First-principles data

cubic BiPdLa [F-43m] by r²SCAN+rVV10 -> density 9.23 g/cm³, energy above competing phases -83 meV/atom, cohesive energy 4.83 eV/atom
orthorhombic OsMgO4 [Cmmm] by r²SCAN+rVV10 -> density 7.20 g/cm³, energy above competing phases -4 meV/atom, cohesive energy 5.37 eV/atom
ThTi2O6 [C2/m], neutral Ti vacancy, Ti-rich by r2SCAN -> formation energy 13.84 eV
half-Heusler PtScSb [F-43m] by r2SCAN -> electron mass in the lightest direction 1.08 mₑ, electron mass in the heaviest direction 1.08 mₑ, electrons' distance to the next band at their edge 0.77 eV, electrons' least distance to the next band, among the states near their edge 0.77 eV, distance from the electrons' edge to the other spin's 0.00 eV, hole mass in the lightest direction 0.35 mₑ
orthorhombic Ge2SeS [Pmc21] by HSE06+D3 -> volume 22.4 Å³/atom
rhombohedral Ta15Rb2O32 [R-3] by r2SCAN -> magnetic moment 0.02 μB/atom
(100)-oriented hollandite-type Ru6BaO12 surface by RPBE -> adsorption energy of H by RPBE -0.90 eV, adsorption energy of CH3 by RPBE 0.25 eV, adsorption energy of H less that of CH3 by RPBE -1.15 eV
Li2MgAg [F-43m] by r2SCAN -> formation energy -0.15 eV/atom
Hf2MnIr [Fm-3m] by r2SCAN -> volume 16.5 Å³/atom
orthorhombic ThGdTe6 [Amm2] by r²SCAN+rVV10 -> barrier to sliding 4.11 meV/Å², barrier to sliding, at the harder gap if there are two 4.11 meV/Å²
monoclinic Zr3Cu2Tl2S8 [C2/m] by r2SCAN -> shear modulus 23 GPa, Young's modulus 57 GPa
rhombohedral MgCs4F6 [R-3c] by r²SCAN+rVV10 -> shear modulus 15 GPa, Young's modulus 38 GPa
kesterite ZnAg2GeS4 [I-4] by a search for surface states (r²SCAN) (remark: may differ on a face or cut of like energy; a learned potential puts a cut that couldn't be used 0.11 J/m² lower) -> calculated reach of empty surface states into the gap 0.00 eV, calculated reach of filled surface states into the gap 0.37 eV, calculated part of the gap that surface states fill 0.37 eV
Ba8Nb7O24 [P-3m1], (10-12) surface by PET-MAD -> adsorption energy of whole CH4 by a learned potential, which relaxed the structures -0.58 eV
L12 Al3Zr by r2SCAN -> density 4.19 g/cm³, cohesive energy 4.62 eV/atom, states at Fermi level 0.41 per eV per atom [experiment: Al3Zr (tetragonal, I4/mmm): density = 4.1 g/cm³]
tetragonal Fe3Mn2Ge [I41/amd] by r2SCAN -> largest atomic moment 3.34 μB, magnetisation 2.20 T, size of the spin polarisation at Fermi level 13 %, lead of parallel spins over the best other order 59 meV per magnetic atom
trigonal Fe5Si [P-3m1] by r²SCAN+rVV10 -> elongation of the equilibrium shape 1.01, flatness of the equilibrium shape 1, mean surface energy of the equilibrium shape 2.69 J/m², formation energy of a 5 nm particle 0.070 eV per atom, sphericity of the equilibrium shape 0.97
full-Heusler TiCo2Ge, double counting: fixed, kelvin: 600, wavelength: 633 by r²SCAN+DMFT at 600 K with a fixed double counting -> paramagnet's gap in DMFT's optics 0.0 eV, reflectance at 633 nm by DMFT 54 %, absorption coefficient at 633 nm by DMFT 58.8 per μm, weight of the conductivity under 0.5 eV by DMFT, as a share of the bands' 79 %, solar absorptance of a metal's flat surface by DMFT 46 %, daylight transmittance of a metal's 10 nm film by DMFT 17 %
tetragonal Nb5Ba2O9 [P4/mmm] by r²SCAN+rVV10 -> bulk modulus 200 GPa
cubic AlSc3O [Pm-3m] by r2SCAN -> density 3.54 g/cm³, energy above competing phases -39 meV/atom, cohesive energy 5.27 eV/atom, states at Fermi level 0.64 per eV per atom
Ag2AlBSe4 [I-4] by r²SCAN+rVV10 -> density 5.48 g/cm³, energy above competing phases 33 meV/atom, cohesive energy 3.80 eV/atom
rutile HfO2 by r2SCAN -> shear modulus 109 GPa, Young's modulus 281 GPa [experiment: HfO2 (P21/c): shear modulus = 109.2 GPa (powder, sonic resonance at room temperature); HfO2 (monoclinic, P21/c): Young's modulus = 246 GPa (ceramic, 298 K)]
orthorhombic Ba2Sb2O7 [Imma] by HSE06 -> volume 14.7 Å³/atom
(015)-oriented orthorhombic Sn4Cu4Ca3 surface [Immm] by r2SCAN -> surface energy 0.86 J/m2